C10H18O4 (P-1): calculated and measured properties

Volume: experiment: 9.25 Å³/atom (210 K, diffraction); 8.49 Å³/atom (90 K, diffraction) | calculated: r2SCAN+rVV10 7.94 Å³/atom